Computed values

low quartz (silica), (0001) surface plane, 10.9 Å film by PBEsol+D3(BJ) -> theoretical Eg^dir 3.939 eV; vs experiment: bulk SiO2 (P42/mnm): optical gap = 8.75 eV (single crystal, 290 K, optical absorption threshold)
PbMgSe2 (R-3m) by DFT (PBEsol) -> theoretical width of the largest electronic gap close to EF 0.635 eV, theoretical energy gap between occupied and unoccupied states 0.635 eV
tetragonal Cd₂SeS (P4̄m2) by revPBE+D3(BJ) -> V/N 26.6 Å³ per atom
diamond-cubic germanium(110) slab, 8.0 Å film, hydrogen-capped by DFT (PBEsol) -> conduction band minimum below the vacuum level 3.52 eV
trigonal W₃MoS₂Se₆ (P3m1), neutral molybdenum-on-tungsten antisite (site 3 of 3), 36-atom cell, from the pure elements by PBE+D3(BJ) -> defect formation enthalpy ΔHf -0.29 eV
trigonal silicon carbide (P3m1), boron atom occupying a carbon lattice site (site 3 of 5), 5% B by DFT (PBEsol) -> theoretical width of the largest electronic gap close to EF 1.038 eV, theoretical energy gap between occupied and unoccupied states 0.000 eV; vs experiment: undoped SiC (3C): band gap = 2.3 eV (indirect; same value listed for 0 K and room temperature)
rhombohedral antimony selenide, two-dimensional crystal, 1 layer by r2SCAN+D4 -> valence band maximum below the vacuum level 5.57 eV; vs experiment: Sb2Se3 (orthorhombic, Pbnm setting, Pnma): ionisation energy = 5.13 eV ((100) face, XPS valence band edge and secondary electron cut-off)
trigonal ScZr₂CN₂ (P3m1), neutral zirconium vacancy defect (next to 3 C and 3 N), 24-atom cell, from the pure elements by DFT-LDA (remark: doubtful: it includes the strain energy of another functional's geometry) -> defect formation enthalpy ΔHf 7.79 eV
trigonal TiPI (P3m1), sulfur atom occupying a phosphorus lattice site, 1 in 9 by r2SCAN meta-GGA -> total spin moment per cell 1 μ_B, highest spin magnetic moment among all atomic sites 0.191 μ_B
TiNbCo4 (F-43m), neutral Co vacancy, 24-atom cell, from the pure elements by DFT (PBEsol) -> defect formation enthalpy ΔHf 2.20 eV
hexagonal Laves phase ZrOs₂(101̄0) slab, 13.4 Å film by DFT-LDA -> vacuum work function 3.66 eV
gallium selenide, two-dimensional crystal by DFT (PBE) -> a 3.843 Å, cell parameter along the b axis 22.44 Å, average distance from each atom to its closest neighbor 2.474 Å, thickness between the outermost atoms 5.291 Å, average bond length from Se to its 3 closest atoms 2.505 Å